DFT results

At the SCAN level, AlB2-type TiB2 [P6/mmm] shows a density of states within about 0.2 eV of the Fermi level of 0.126 states/eV per atom.
According to r2SCAN meta-GGA, B2 YZn (+1.5% strain applied along the [001] axis) has a resistivity times mean free path, ρλ (in the basal plane) of 11.69 10⁻¹⁶ Ω m², a resistivity times mean free path, ρλ (along c) of 11.50 10⁻¹⁶ Ω m², an energy relative to the unstrained cell of 0.916 meV/atom and a uniaxial stress, positive in tension of 0.888 GPa.
According to r2SCAN meta-GGA, HfTaCN [P4/mmm] has a resistivity times mean free path, ρλ (in the basal plane) of 7.530 10⁻¹⁶ Ω m² and a resistivity times mean free path, ρλ (along c) of 7.102 10⁻¹⁶ Ω m².
According to WC, nickeline (NiAs) [P63/mmc] has a density of states within about 0.2 eV of the Fermi level of 0.568 states/eV per atom.
At the DFT (PBEsol) level, Pt2Si [I4/mmm] (biaxial ε_∥ = -0.5%, (001) plane) shows a volume of 15.2 Å³ per atom. When unstrained Pt2Si (I4/mmm) is measured, the volume is 15.49 Å³/atom (diffraction).
According to DFT (PBEsol), wurtzite AlN [P63mc] has a hole mass (harmonic mean over directions) of 0.656 m_e.
At the DFT (PBEsol) level, face-centered cubic Au (biaxial ε_∥ = +1%, (001) plane) shows a density of states within about 0.2 eV of the Fermi level of 0.284 states/eV per atom, a mean Fermi velocity of 13.39 10⁵ m/s, a Drude plasma energy (mean over directions) of 8.903 eV, a Drude plasma energy (in the basal plane) of 8.904 eV, a Drude plasma energy (along c) of 8.900 eV and a resistivity times mean free path, ρλ (mean over directions) of 8.387 10⁻¹⁶ Ω m². When unstrained Au (Fm-3m) is measured, the plasma energy is 8.6 eV (Drude model), the plasma energy is 9.02 eV (Drude fit to measurements, epsilon infinity taken as 1) and the plasma energy is 9.03 eV (Drude fit by eye to infrared optical constants).
According to DFT (PBEsol), antifluorite K2S has a Poisson's ratio (Hill average) of 0.286, a longitudinal speed of sound in a polycrystal of 4.250 km/s, a transverse speed of sound in a polycrystal of 2.326 km/s and an elastic Debye temperature of 240.8 K.
At the HSE06 hybrid DFT level, ordered ZnSe0.5Te0.5 [P-4m2] shows a calculated band gap of 1.67 eV. In the lab, ZnSe0.5Te0.5 (alloy, F-43m) shows a band gap of 2.12 eV.
According to DFT (PBE), Zr2P2S [P-3m1] has a volume of 18.9 Å³ per atom.
At the PET-MAD-S 1.6 (machine-learned potential) level, Ba2MgWS6 [Fm-3m] shows a longitudinal speed of sound in a polycrystal of 4.795 km/s, a transverse speed of sound in a polycrystal of 2.636 km/s and an elastic Debye temperature of 307.0 K.
According to DFT (PBE), gamma-VH2 [Fm-3m] (biaxial ε_∥ = -0.5%, (001) plane) has a density of states within about 0.2 eV of the Fermi level of 0.481 states/eV per atom, a mean Fermi velocity of 3.387 10⁵ m/s, a Drude plasma energy (mean over directions) of 5.009 eV, a Drude plasma energy (in the basal plane) of 4.987 eV, a Drude plasma energy (along c) of 5.053 eV and a resistivity times mean free path, ρλ (mean over directions) of 7.173 10⁻¹⁶ Ω m².